gaseous Cr(PF3)3, name: tris(trifluorophosphine)chromium
functional: ωB97M-V without VV10//ωB97X-D3(BJ)
remark: a ground state's spin is unsure
net dipole moment: 1.81 D

S in place of one Ru atom 2.1 Å below the Ru(0001) surface
functional: rev-vdW-DF2
signed vertical distance of S above the clean slab's top atoms: -1.53 Å
S off-centering distance: 0.52 Å
d_min(S–Ru): 2.27 Å
Bader charge on S: -0.34 e
greatest distance moved by a host atom: 0.09 Å

rhombohedral AlF3, hydrogen-for-fluorine substitution
functional: hybrid DFT (HSE06)
highest stable charge q: 2 e
lowest stable charge state: 0.00 e

Si(001)-2×1 with all other surface sites capped by H, band of the Si-Si stretch of SiH3 bonded to Si (mixed with the motion of the slab's own bonds; one mode per cell) at the reacting site after the step Si2H6(g) → SiH3* + SiH3* (at neighbouring atoms of two dimers in one row (bare Si and bare Ge)), in-plane cell area of 2.4 nm²
functional: DFT-PBEsol
remark: the product may have lower forms
average length of the stretching bonds: 2.347 Å

bare Cu(111), C atom (in C5MoO5; bonded to O and Mo, and to Cu of the surface; one of 2 alike) of the adsorbed product of the step Mo(CO)6 → Mo(CO)5* + CO*, coverage 1.14 per nm²
functional: RPBE ΔSCF on r2SCAN+rVV10 geometries
remark: not checked against measurements; the product may have lower forms
C 1s core-level shift (work function of the adsorbate-free surface added) with respect to C bound to O and Mo in gaseous molybdenum hexacarbonyl: -2.60 eV

the gas-phase reaction Ti(NMe2)3(OEt) → Ti(NMe2)3(OH) + C2H4
functional: PBE0-D3(BJ)
magnitude of the imaginary vibrational frequency at the first-order saddle point: 1836 cm-1
C-H distance of the breaking bond at the TS: 1.485 Å
O-C distance of the breaking bond at the TS: 1.770 Å
length of the incipient O-H bond at the first-order saddle point: 1.187 Å

TiCl4/monolayer WS2, freestanding, molecular adsorption, coverage 0.72 nm⁻²
functional: RPA+rSE@PBEsol//r2SCAN+rVV10
remark: not checked against measurements
E_slab+ads − E_slab − E_ads,free: -0.45 eV

hexagonal close-packed Re
functional: r2SCAN + spin-orbit coupling
remark: not checked against measurements; the phonons aren't converged; the lattice has imaginary phonons at 295 K in one or more functionals
electron-phonon mass enhancement parameter λ: 0.565
transport e-ph coupling strength in the a direction, λtr,a: 0.541
transport electron-phonon coupling constant λtr along c: 0.550
ω_log: 16.1 meV
measured: electron–phonon coupling constant = 0.46 (by McMillan's formula, McMillan formula from Tc and Debye temperature)

Ru(acac) adsorbed on Al-terminated RuAl(100), acac: acetylacetonate
functional: r2SCAN+rVV10//rev-vdW-DF2
remark: the same calculation in rev-vdW-DF2 missed its lab check
formation energy relative to Ru(s), CH4(g), H2O(g) and H2(g): 4.90 eV

aqueous species Ru(C10H8N2)(H2O)4³⁺, octahedral, doublet, ligand bound by 2 ring N; ligand, in any protonation state: 2,2′-bipyridine
functional: ωB97M-V/SMD//B3LYP-D4 with no outer waters
lowest Wiberg bond order from Ru to the ligand's ring N: 0.51
highest Wiberg bond order from Ru to the ligand's ring N: 0.53
lowest Ru–OH2 Wiberg bond index: 0.27
max Wiberg BO for Ru–aqua bonds: 0.41

tetragonal P42/nmc ZrO2 with In substituting 6.25% of the cation sites and charge-compensating vacancies on 1.56% of the O sites, in-plane lattice fixed to the polar phase's (111) plane at -2% biaxial strain, most stable orientation of this phase, one Zr30In2O63 special quasirandom structure
functional: r2SCAN+rVV10
ECN of In: 6.2
average length of bonds to In: 2.195 Å
ECN of Zr: 6.6
average length of bonds to Zr: 2.147 Å
ECN of O: 3.3
average length of bonds to O: 2.149 Å

the Σ15 (5-12)[11-2] symmetric tilt grain boundary in rock-salt TiN
functional: RPBE
remark: not checked against measurements
σGB (grain boundary energy): 2.055 J m-2

hafnon (HfSiO4), niobium-for-hafnium substitution
functional: DD-RSH-CAM
remark: this method missed its lab check
highest stable charge q: 1 e
lowest stable charge state: -1 e

Ge:Ga (Fd-3m, [Ga] = 6.8×10²⁰ cm⁻³, 1.56% of Ge sites), periodic dopants in charge state q = 0, undoped lattice parameters from r2SCAN, w/o SOC, CB edge taken as Ec(L)
functional: DFT (r2SCAN)
remark: the same calculation in HSE06 missed its lab check; the band edge that is followed isn't the host's outermost in this method
calculated band gap change of the undoped host at the same hole concentration in a jellium background: 0.008 eV

wurtzite-structure AlN with 33.3% of its cation sites occupied by Lu, (0001) film, +2% biaxial strain, one Al32Lu16N48 SQS, lowest-barrier unconstrained switching path found, 48 f.u.
functional: HSE06 on r2SCAN+rVV10 geometries
calculated bandgap energy (at the transition state): 3.7 eV

methylated amorphous SiO2 (a model of SiOCH), with 2.8 Si-CH3 and 1.4 OH per nm², reaction hexyne → C6H10(CH3)* (in which the surface's Si-C bond parts, with what it took from the surface in brackets; hexyne = 3-hexyne), 1.45 nm² cell
functional: ωB97M-V//r2SCAN+rVV10
remark: not checked against measurements; one patch of a glass that a learned potential made; the slab may have a lower form
E(adsorbed products) − E(separated reactants): -0.55 eV

β-Si3N4(0001) surface bearing 6.0 NH2 and 6.0 NH per nm², with adsorbed H2, molecular adsorption, coverage 0.67 nm⁻²
functional: rev-vdW-DF2//r2SCAN+rVV10
remark: not checked against measurements
E_slab+ads − E_slab − E_ads,free: -0.07 eV

SiGe (space group F-43m) doped with 2.2×10²⁰ cm⁻³ Sb occupying 0.926% of the Ge sublattice, neutral dopants arranged periodically in an ordered alloy, fixed undoped r2SCAN cell, without spin-orbit interaction
functional: TASK on r2SCAN geometries
remark: not checked against measurements
Fermi level position above the CBM (pristine host, same electron density, compensating jellium): 0.103 eV

low-density amorphous InGaZnO4 (4.75 g/cm³), O atom (bonded to 2 Ga and 1 Zn; 3.58 Å from the defect) at an O vacancy holding two H (charge 0; as two H on metals; the missing O was bonded to 2 In, 1 Ga and 1 Zn; nearest metals In at 2.0 Å, Ga at 2.3 Å, In at 2.5 Å, Zn at 2.5 Å and Zn at 3.4 Å)
functional: HSE06 on r2SCAN geometries
remark: such values missed their lab check; a learned potential made the glass
¹⁷O QCC (C_Q): 5.49 MHz

Rh [Fm-3m], bound vacancy–hydrogen pair
functional: DFT (r2SCAN)
remark: not checked against measurements
log10 of the vacancy concentration per host atom required to trap 50% of the H at 100 °C: -6.8
log10 of the vacancy concentration per host atom required to trap 50% of the H at 400 °C: -4.1
log10 of the vacancy concentration per host atom required to trap 50% of the H at 800 °C: -2.8

LuNiC2 [Amm2], r2SCAN-relaxed structure, a < b < c
functional: LAK + Boltzmann transport with a constant relaxation time
remark: the same calculation in r2SCAN missed its lab check on Hall coefficients for a constant mean free path; the lattice has imaginary phonons at 295 K in one or more functionals; a component's sign depends on the scattering that is assumed; so anisotropic that a polycrystal's value can lie far from the mean
ordinary RH at 295 K (H ∥ a, low-field limit, negative if electron-like): 40.2 ×10⁻¹⁰ m³/C
295 K ordinary Hall coeff. (low field, B along b, − for electrons, + for holes): -0.186 ×10⁻¹⁰ m³/C
low-field ordinary Hall coefficient RH at 295 K for B ∥ c: 0.999 ×10⁻¹⁰ m³/C
ordinary RH at 295 K (low-field limit, directional average, negative if electron-like): 13.7 ×10⁻¹⁰ m³/C

Ru/GaAs(110) (single adatom, bare surface)
functional: r2SCAN+rVV10
remark: functionals disagree on its spin
nearest Ga neighbor distance in the transition-state geometry of the most favorable hop: 2.40 Å
zTS − z_top(clean) for the lowest-barrier hop: -0.28 Å
q_Bader(TS), lowest-barrier hop: 0.00 e
size of the adatom's Hirshfeld spin moment at the activated state of the easiest hop: 1.74 Bohr magnetons

Rh(PF3)2 on Si-terminated RhSi(011) (MnP prototype, axes b < a < c)
functional: r2SCAN+rVV10//rev-vdW-DF2
remark: the same calculation in rev-vdW-DF2 missed its lab check
formation energy relative to Rh(s), HF(g), PH3(g) and H2(g): -6.40 eV

gas-phase reaction Zn(iPr)Cl → ZnHCl + propene
functional: transition-state theory on r2SCAN-D4//PBE0-D3(BJ)
remark: not checked against measurements
log10 of the high-pressure-limit unimolecular rate constant k∞ in s⁻¹ at 200 °C: -9.4
log10 of the high-pressure-limit unimolecular rate constant k∞ in s⁻¹ at 300 °C: -5.3
log10 of the high-pressure-limit unimolecular rate constant k∞ in s⁻¹ at 400 °C: -2.5

amorphous multicomponent oxide with In, Ga and Zn cations in a mole ratio of 1:4:1, O atom (bonded to 1 In and 2 Ga at 1.83 to 2.14 Å) (the 3rd highest in coupling of 3 such), undefected host, quenched structure no. 2
functional: r2SCAN with semicore states
remark: such values missed their lab check; a learned potential made the glass
¹⁷O QCC (C_Q): 5.06 MHz

O-transfer step from adsorbed HCOO to the Co(0001) surface, HCOO* → HCO* + O*
functional: harmonic transition-state theory on optB88-vdW//rev-vdW-DF2
remark: the same calculation in rev-vdW-DF2 missed its lab check on barriers
lg(k_fwd/s⁻¹) at 200 °C: 3.4
lg(k_fwd/s⁻¹) at 300 °C: 4.9
lg(k_fwd/s⁻¹) at 400 °C: 6.0
log10 of the reverse rate coefficient in s⁻¹ per surface site at 300 °C, for unit coverages of the reacting species: 6.8

aqueous oxidation of the Si-H bond of SiH(SiH3)2-H (a cluster model of silicon) by H2O2 with H3O⁺, 1 mol dm⁻³ preassociated etchant, 3 further water molecules treated explicitly, oxidation in one elementary step
functional: r2SCAN-D4/SMD//B3LYP-D4
remark: this method missed its lab check
maximum Gibbs energy rise from the reactants or any minimum to a later transition state at 25 °C: 86.8 kJ mol⁻¹
log10 of the per-bond transition state theory rate in s⁻¹ at 25 °C with 1 M preformed etchant complex: -2.4

surface reaction MoNF(ads) → MoN(ads) + F(ads) on the Mo/N-terminated (001) plane of β-Mo2N
functional: rev-vdW-DF2
remark: this method missed its lab check
energy barrier for the surface reaction from the adsorbed initial state: 1.20 eV

gas-phase electron-impact dissociative ionization BaI + e⁻ → I⁺ + Ba + 2e⁻
functional: ωB97M-V//ωB97X-D3(BJ)
remark: not checked against measurements; the neutral has a lower form
Eth (thermochemical, 0 K): 13.38 eV

amorphous MoO3 with 4.1 OH per nm² (a model of molybdenum's native oxide), inhibitor layer of 3-hexyne (bound by hexyne + H* → C6H11*), 1.46 nm² cell
functional: r2SCAN+rVV10
remark: this method missed its lab check on layers' densities and losses; one patch of a glass that a learned potential made
differential adsorption reaction energy per molecule, 0 → 0.7 molecules/nm² (negative = exothermic): -1.92 eV
differential adsorption reaction energy per molecule, 0.7 → 1.4 molecules/nm² (negative = exothermic): -1.69 eV
differential adsorption reaction energy per molecule, 1.4 → 2 molecules/nm² (negative = exothermic): -1.72 eV
differential adsorption reaction energy per molecule, 2 → 2.7 molecules/nm² (negative = exothermic): -1.59 eV
differential adsorption reaction energy per molecule, 2.7 → 3.4 molecules/nm² (negative = exothermic): -0.85 eV

orthorhombic MoGe2, at the r2SCAN equilibrium geometry, lattice constants ordered b < a < c
functional: LAK
Sharvin conductance per unit area through the (111) plane: 0.0603 ×10¹⁵ S/m²

amorphous In-Ga-Zn oxide (In:Ga:Zn = 1:3:6), O atom (bonded to 1 In, 1 Ga and 2 Zn; 2.85 Å from the defect) at an O vacancy holding one H (charge -1; as H on metal; the missing O was bonded to 1 In, 2 Ga and 1 Zn; nearest metals Ga at 1.7 Å, Ga at 1.7 Å, Zn at 1.9 Å, In at 2.6 Å and Ga at 3.2 Å)
functional: HSE06 on r2SCAN geometries
remark: such values missed their lab check; a learned potential made the glass; metals trap two of the electrons, and in HSE06 such forms are almost never as stable as charge +1
¹⁷O QCC (C_Q): 3.50 MHz